First-principles data

With HSE06+D3, we obtain for Na₂TiBr₆ (R3̄, rhombohedral) a calculated min. direct gap of 2.63 eV, a calculated band-gap energy (incl. SOC) of 2.52 eV, a density of 3.90 g/cc and an energy above the convex hull of competing phases of 14 meV/atom.
Calculations on FeZn₁₅Sn₁₆Sb₁₆As₁₆ (P1, triclinic) with r2SCAN+rVV10 yield a shear modulus μ of 30 GPa and a Young's modulus E of 77 GPa.
Calculations on Zr₅N₄ (P3̄m1, trigonal) with r2SCAN yield a shear modulus μ of 109 GPa and a Young's modulus E of 281 GPa.
Calculations on interstitial Cl in monoclinic Cu2GeS3 (Cc) with the study of a defect in HSE06 (with r2SCAN's lattice and size correction) yield a HSE06 donor charge transition level below the conduction band minimum of 0.92 eV, a HSE06 defect acceptor level above the VBM of 0.42 eV and a HSE06 trap depth of the deepest defect level, relative to the nearest band edge of 0.42 eV.
With r2SCAN+D4, we obtain for Bi₄SeS₂ (R3̄m, rhombohedral) a bulk modulus of 35 GPa.
Calculations on LaMnC (P4₂/nnm, tetragonal) with r2SCAN+rVV10 yield a density of 6.00 g/cc, an energy above the convex hull of competing phases of 56 meV/atom, a cohesive energy E_c of 5.32 eV atom⁻¹ and a Fermi-level density of states of 0.40 per eV per atom.
Calculations on the (31̄2̄1) face of Ba₃FeNb₂O₉ (P3̄m1, trigonal) with r2SCAN (remark: may be polar) yield a surface formation energy of 1.1 J/m².
Calculations on the (012̄) face of Bi₃SiS₆ (P1̄, triclinic) with band alignment in G0W0 (on r2SCAN's bands) yield a G₀W₀ ionisation potential (IP) of 6.08 eV and an E_vac − E_CBM (G0W0, most stable face) of 4.45 eV.
Calculations on Fe3Se4 (C2/m) with r2SCAN yield a V/N of 21 Å3/atom. In the lab, it shows a volume of 17.70 Å³/atom (diffraction).
With r2SCAN+rVV10, we obtain for In₄AsTe₃ (I4/mmm, tetragonal) a bulk modulus of 55 GPa.
Calculations on the (101̄4) face of cadmium carbodiimide (R3̄m, rhombohedral) with r2SCAN+rVV10 yield a semi-local DFT ionization potential (IP) of 5.61 eV and a χ (semilocal DFT) of 2.86 eV.
Calculations on ZrSnO₄ (P2/c, monoclinic) (elements: metals) with r2SCAN yield a lowest antisite pair formation energy of 0.05 eV.
Calculations on MgCoAl₂ (Cmcm, orthorhombic) with r2SCAN yield a density of 3.69 g/cc, an energy above the convex hull of competing phases of 145 meV/atom, a cohesive energy E_c of 3.59 eV atom⁻¹ and a Fermi-level density of states of 0.50 per eV per atom.
Calculations on the (0001) face of Ag₃ScCl₆ (R3̄, rhombohedral) (atoms: as cut) with band alignment in G0W0 (on r2SCAN's bands) yield a G₀W₀ ionisation potential (IP) of 6.32 eV and an E_vac − E_CBM (G_0W_0) of 1.32 eV.
Calculations on the (110) surface of MgTiAu2 (Fm-3m) with r2SCAN (remark: on (110), C next to Ti, H to Mg and Ti) yield a r2SCAN dissociative adsorption energy of CH₄ (adjacent fragments) of -0.05 eV.
With HSE06, we obtain for NaMnF4 (P21/c) a calculated min. direct gap of 3.91 eV.